Simulation summary

With GW (G0W0@PBE), we obtain for cubic perovskite potassium tantalate (-2.4% biaxial strain in the (001) plane) a theoretical min. direct gap of 4.179 eV. In experiments on unstrained KTaO3 (Pm-3m), the smallest direct gap is 4.15 eV (295 K, spectroscopic ellipsometry).